DFT results

formula	space group	case	theory	remark	result	observed
Tl2TiI6O18	R-3	-	HSE06	-	clamped-ion dielectric permittivity ε(∞) 4.18; refractive index 2.04; birefringence δ 0.019; below-bandgap Fresnel reflectance 0.118; electronic polarizability αe 53.4 Å³ per formula unit	-
SrBa4Te5	R-3m	n-type carriers	HSE06 + SOC	-	thermopower S with 1e+18 carriers/cm³ at 600 K -568 uV/K; thermopower S with 1e+19 carriers/cm³ at 600 K -370 uV/K; thermopower S with 1e+20 carriers/cm³ at 600 K -180 uV/K; thermopower S with 1e+21 carriers/cm³ at 600 K -59 uV/K	-
ScAuTe2	P-42_1m	-	r2SCAN+rVV10 and r2SCAN	signs depend on the cell's orientation	e14 component of the piezoelectric stress tensor -0.66 C m⁻²; e36 component of the piezoelectric stress tensor -0.84 C m⁻²	-
tetragonal red lead	-	free holes	r2SCAN + SOC	-	thermopower S with 1e+18 carriers/cm³ at 900 K 756 uV/K; thermopower S with 1e+19 carriers/cm³ at 900 K 560 uV/K; thermopower S with 1e+20 carriers/cm³ at 900 K 362 uV/K; thermopower S with 1e+21 carriers/cm³ at 900 K 162 uV/K	-
beta-tin selenide	-	n-type carriers	HSE06 + SOC	-	thermopower S with 1e+18 carriers/cm³ at 900 K -75 uV/K; thermopower S with 1e+19 carriers/cm³ at 900 K -308 uV/K; thermopower S with 1e+20 carriers/cm³ at 900 K -174 uV/K	-
perovskite FeMn2SbO6	-	-	r2SCAN+U	-	percentage change in lattice constant a for a volume change of 1% 0.34; per cent change in b-axis length for a unit-cell volume change of 1 per cent 0.25; axial strain εc (%) at a volume strain of 1% 0.39	-
ZrAs2	Pnma	-	r2SCAN + SOC	The undoped crystal's own electrons and holes change the coefficient by 10 μV/K or more up to 10²⁰ per cm³ at 300 K, up to 10²¹ at 600 K and up to 10²¹ at 900 K, and the second set's often at heavier doping and lower temperature too. Those values, of which some even have their sign reversed, hang on the overlap, and on giving electrons and holes the same relaxation time. r2SCAN can close a real gap. HSE06 gives these bands no gap	intrinsic thermopower at room temperature -14 uV/K; intrinsic thermopower at 600 K -15 uV/K; intrinsic thermopower at 900 K -13 uV/K	-
AgSiP	R3m	-	r2SCAN	-	average phonon frequency of the Ag atoms 76 cm^-1; average phonon frequency of the Si atoms 340 cm^-1; average phonon frequency of the P atoms 330 cm^-1	-
gallium niobate	Pnc2	temperature: 600 K	r2SCAN	-	ω at 50% κph accumulation (100 nm grains) 95 cm^-1; ω at 90% κph accumulation (100 nm grains) 432 cm^-1	-
Sr6N2Te3	I4/mmm	-	r2SCAN + SOC	The undoped crystal's own electrons and holes change the coefficient by 10 μV/K or more up to 10¹⁸ per cm³ at 900 K, and the second set's often at heavier doping and lower temperature too. Those values hang on the gap, and on giving electrons and holes the same relaxation time. r2SCAN usually makes a gap too narrow. HSE06 gives these bands a gap of 1.59 eV	intrinsic a-axis conductivity normalised by the relaxation time τ at 600 K 0.00039 ×10¹⁸ per Ω m s; intrinsic a-axis conductivity normalised by the relaxation time τ at 900 K 0.023 ×10¹⁸ per Ω m s; ratio of c-axis electrical conductivity to relaxation time at 600 K without doping 7.2e-05 ×10¹⁸ per Ω m s; ratio of c-axis electrical conductivity to relaxation time at 900 K without doping 0.0031 ×10¹⁸ per Ω m s	-
RhSbSe	P2_13	-	r2SCAN	-	Raman shift of the strongest line 212 cm^-1; integrated intensity of the strongest Raman line as a percentage of the total 30; scattering efficiency of the strongest Raman line 6600 ×10⁻⁹ per cm per sr; summed Raman efficiency ΣS_i (all peaks) 22000 ×10⁻⁹ per cm per sr; mean ε∞ 19.67	-
Sn2PdFeTa2	I-42d	-	r2SCAN	signs depend on the cell's orientation	e14 component of the piezoelectric stress tensor 1.07 C m⁻²; e36 component of the piezoelectric stress tensor 1.39 C m⁻²	-
manganese titanate	Cmcm	-	r2SCAN+U	-	root-mean-square displacement of manganese atoms along a at 298 K 0.089 angstrom; Mn rms displacement from equilibrium along b, ⟨u_b²⟩^(1/2), at 298 K 0.094 angstrom; root-mean-square displacement of manganese along the c axis at 298 K 0.094 angstrom; root-mean-square displacement of titanium atoms along a at 298 K 0.084 angstrom; Ti rms displacement from equilibrium along b, ⟨u_b²⟩^(1/2), at 298 K 0.090 angstrom; root-mean-square displacement of titanium along the c axis at 298 K 0.075 angstrom	-
triarsenic acid	P-1	free holes	r2SCAN + SOC	The holes are so heavy that they may hop rather than move in bands, which the calculation assumes	thermopower S with 1e+18 carriers/cm³ at 600 K 829 uV/K; thermopower S with 1e+19 carriers/cm³ at 600 K 630 uV/K; thermopower S with 1e+20 carriers/cm³ at 600 K 432 uV/K; thermopower S with 1e+21 carriers/cm³ at 600 K 236 uV/K	-
cesium uranate	I4/mmm	free holes	r2SCAN + SOC	-	thermopower S with 1e+18 carriers/cm³ at 900 K 711 uV/K; thermopower S with 1e+19 carriers/cm³ at 900 K 513 uV/K; thermopower S with 1e+20 carriers/cm³ at 900 K 319 uV/K; thermopower S with 1e+21 carriers/cm³ at 900 K 150 uV/K	-
Ti7SiN8	Fm-3m	-	r2SCAN	-	average linear thermal expansivity at room temperature 8.4 ppm/K; mean coefficient of linear thermal expansion from 300 to 1000 K 10.3 ppm/K; αL (full QHA, 300 K) 8.9 ppm/K; thermal expansivity due to electrons 0.2 ppm/K; Grüneisen parameter γ at room temperature 2.10; rate of pressure rise with temperature at constant volume at room temperature 7.0 MPa/K	-
Mg3SeO6	R-3	temperature: 300 K	r2SCAN	-	κph 12 W m⁻¹ K⁻¹; lattice thermal conductivity κ_pure of isotopically pure material 12 W m⁻¹ K⁻¹; phonon thermal conductivity κph in grains of size 100 nm 7.7 W m⁻¹ K⁻¹; lattice heat diffusivity 4.2 mm²/s; CV per unit volume 2.88 MJ/(m³ K); heat-capacity-weighted anharmonic linewidth (% of frequency) 1.4	-
Ni2O5S	C2/m	-	r2SCAN+U	-	average on-site harmonic force constant for nickel 213 N/m; average on-site harmonic force constant for sulfur 1207 N/m; average on-site harmonic force constant for oxygen 343 N/m	-
VBaN2	Cmce	-	r2SCAN	-	maximum phonon frequency 844 cm^-1; phonon band centre 337 cm^-1; first-moment Debye temperature 647 K; largest frequency gap in the phonon band structure 88 cm^-1; zero-point energy 62.7 meV/atom; gravimetric heat capacity at constant volume (298 K) 0.358 kJ/(kg K)	-
Ge2TeSe	Pmc2_1	temperature: 300 K	r2SCAN+rVV10	-	median phonon group velocity (heat-carrying modes, minimum-κ direction) 1.2 km s⁻¹; τ_median of heat carriers along the axis of smallest κ 4.8 ps	-
α-TiNBr	Pmmn	-	r2SCAN+rVV10	-	mean atomic volume 18.2 Å^3/atom	volume 18.26 Å³/atom (diffraction)
PtNiZnO4	Imma	temperature: 300 K	r2SCAN+U	-	cubic anharmonicity of the forces at classical thermal amplitudes as a percentage of the harmonic term 15; 4ph percentage of the scattering rate of heat-carrying modes 5; tunnelling contribution as a percentage of thermal conductivity 1	-
SnSrTe2	P4/mmm	n-type carriers	r2SCAN + SOC	The undoped crystal's own electrons and holes change the coefficient by 10 μV/K or more up to 10¹⁸ per cm³ at 600 K and up to 10¹⁹ at 900 K, and the second set's often at heavier doping and lower temperature too. Those values hang on the gap, and on giving electrons and holes the same relaxation time. r2SCAN usually makes a gap too narrow. HSE06 gives these bands a gap of 0.50 eV	thermopower S with 1e+18 carriers/cm³ at 600 K -348 uV/K; thermopower S with 1e+19 carriers/cm³ at 600 K -245 uV/K; thermopower S with 1e+20 carriers/cm³ at 600 K -147 uV/K; thermopower S with 1e+21 carriers/cm³ at 600 K -89 uV/K	-
Y2SrBa3Sb2O12	R3	free holes	r2SCAN + SOC	-	thermopower S with 1e+18 carriers/cm³ at 900 K 842 uV/K; thermopower S with 1e+19 carriers/cm³ at 900 K 644 uV/K; thermopower S with 1e+20 carriers/cm³ at 900 K 446 uV/K; thermopower S with 1e+21 carriers/cm³ at 900 K 248 uV/K	-